Simulation summary

When In_V in monoclinic LuVO4 in C2/c, monoclinic (1-in-4 replacement) is calculated with r²SCAN (remark: doubtful), the calculated widest gap near the Fermi level is 1.848 eV. When undoped LuVO4 (I41/amd) is measured, the band gap is 3.76 eV (optical absorption). We ran HSE06 on a neutral S interstitial in Cu2CdSnS3Se in Cm (32-atom cell) and found that its calculated widest gap near the Fermi level is 0.976 eV and its calculated gap between filled and empty levels is 0.976 eV. We ran HSE06 on neutral V_Te (site 3 of 3) in a sheet of Bi2Te3 (supercell of 30 atoms) and found that its calculated widest gap near the Fermi level is 1.081 eV and its calculated gap between filled and empty levels is 1.081 eV. When P substituting for O (site 2 of 4) in BaTeO4 in P21/c (1 in 32) is calculated with HSE06, the calculated widest gap near the Fermi level is 2.469 eV, the calculated gap between filled and empty levels is 2.469 eV, the net spin moment of the cell is 1 μB and the largest spin moment on one atom is 0.555 μB. We ran HSE06 on a neutral I-on-Pb antisite (site 2 of 3) in Pb3TeO4I2 in C2 (30-atom cell) and found that its calculated widest gap near the Fermi level is 1.438 eV, its calculated gap between filled and empty levels is 0.597 eV, its net spin moment of the cell is 1 μB and its largest spin moment on one atom is 0.315 μB. We ran HLE16 on neutral V_Te (site 1 of 5) in monoclinic Hg6SeTe5 in Pm, monoclinic (supercell of 24 atoms) and found that its calculated widest gap near the Fermi level is 0.342 eV and its calculated gap between filled and empty levels is 0.342 eV. When Co_Ru in triclinic Ba2LaRuO6 in P-1, triclinic (1-in-4 replacement) is calculated with HSE06 (remark: not the ground state; doubtful), the calculated widest gap near the Fermi level is 1.571 eV. We ran HSE06 on Ti_Sc (site 2 of 3) in B-type Sc2O3 (1-in-18 replacement) and found that its calculated widest gap near the Fermi level is 2.719 eV, its calculated gap between filled and empty levels is 2.419 eV, its net spin moment of the cell is 1 μB and its largest spin moment on one atom is 0.840 μB. When undoped Sc2O3 (Ia-3) is measured, the band gap is 6.3 eV. We ran DD-r²SCANH on Ga_Zn in tetragonal BeZnS2 in I-42d, tetragonal (1-in-8 replacement) and found that its calculated widest gap near the Fermi level is 2.646 eV and its calculated gap between filled and empty levels is 0.000 eV. We ran HSE06 on trigonal SnGe4Si7 in P3m1, trigonal and found that its calculated widest gap near the Fermi level is 0.356 eV and its calculated gap between filled and empty levels is 0.356 eV. When Cr_Si in cubic SrSiO3 in Pm-3m, cubic (1-in-8 replacement) is calculated with PBEsol, the calculated widest gap near the Fermi level is 1.551 eV and the calculated gap between filled and empty levels is 0.000 eV. When a neutral In vacancy (site 2 of 3) in In3Al5PAs7 in Pm (32-atom cell) is calculated with PBEsol, the calculated widest gap near the Fermi level is 0.840 eV and the calculated gap between filled and empty levels is 0.000 eV.